Calculated properties

As measured, Ba2CaWO6 (I4/m) has a band gap of 3.6 eV (powder, diffuse reflectance).
Q: What does PBEsol give for Ba2CaWO6 (barium calcium tungsten oxide) (space group I4/m, #87)?
A: The theoretical energy gap is 2.90 eV.

Task: estimate the optB88-vdW result for Zr3Se4Te2 (space group P3m1).
Answer: average DOS within approximately ±0.2 eV of the Fermi level 0.164 states/eV per atom

Experimentally, CaTiO3 (Pnma) has a volume of 11.17 Å³/atom (diffraction).
Task: estimate the PBEsol result for CaTiO3 (calcium titanium trioxide) (space group P4mm, #99).
Answer: mean atomic volume 11.7 Å^3/atom

Task: estimate the PBE result for TiSi (titanium monosilicide) (space group Cmmm, #65).
Answer: average DOS within approximately ±0.2 eV of the Fermi level 0.591 states/eV per atom

Task: estimate the PBE result for the magnesium cadmium tin oxide MgCd2Sn3O6 (space group P3m1, #156).
Answer: ρ_calc 5.486 g/cc, average nearest-neighbor distance 2.202 Å, a-axis lattice constant 3.580 Å, c-axis lattice parameter 19.12 Å and Sn-site bond length averaged over the 4 nearest neighbours 2.359 Å

Q: What does r2SCAN give for B2AlAsSb2 (space group P3m1, #156)?
A: The hole eff. mass (directional harmonic avg.) is 0.224 mₑ, the Hill shear modulus is 67.31 GPa, the Hill-averaged Young's modulus is 161.6 GPa, the elastic stiffness coefficient c11 is 188.9 GPa and the elastic stiffness coefficient c12 is 40.84 GPa.

Q: What does PBE give for NaLiClBr (space group R3m, #160) (uniaxial strain ε = -0.75% along [0001])?
A: The static dielectric constant κ is 12.3.

Measurements on In0.75Ga0.25As (alloy, F-43m) find a band gap of 0.57 eV (12 K, band-to-band photoluminescence peak).
Task: estimate the LDA (VWN) result for luzonite-type In0.75Ga0.25As (space group P-43m, #215).
Answer: theoretical energy gap 0.00 eV

Q: What does WC give for ordered InTe0.5S0.5 (space group Ama2, #40)?
A: The E_form is -0.37 eV atom⁻¹.

Q: What does PBE give for BiNiO3 (bismuth nickel oxide) (space group R3c, #161) (FM spin arrangement)?
A: The E_form is -0.93 eV atom⁻¹.

Task: estimate the AM05 result for inverse perovskite Ca3PbO (uniaxial strain ε = -1% along [110]) (remark: without LO-TO splitting).
Answer: highest-frequency Γ mode without LO–TO splitting 292 cm^-1

Task: estimate the HSE06 result for rhombohedral Al4C3 (space group R-3m) (+3% biaxial strain in the (0001) plane).
Answer: theoretical direct band gap 2.756 eV

Task: estimate the PBEsol result for a sheet of SnSeTe (+1.2% biaxial strain in its plane).
Answer: average DOS within approximately ±0.2 eV of the Fermi level 0.368 states/eV per atom, elastic strain energy 2.580 meV/atom and mean normal membrane stress (tension positive) 0.796 N/m

As measured, ZrO2 (P42/nmc) has a volume of 11.16 Å³/atom (diffraction).
Task: estimate the PBE result for t-zirconium(IV) oxide.
Answer: mean atomic volume 11.6 Å^3/atom

Q: What does WC give for YInAl2N4 (space group C2/m) (remark: doubtful)?
A: The hole eff. mass (directional harmonic avg.) is 1.003 mₑ.

When FeNbO4 (P2/c) is measured, the volume is 10.82 Å³/atom (diffraction).
Task: estimate the MACE-MPA-0 (machine-learned potential) result for FeNbO4 (ferric niobate) (space group Cmcm, #63).
Answer: mean atomic volume 13.7 Å^3/atom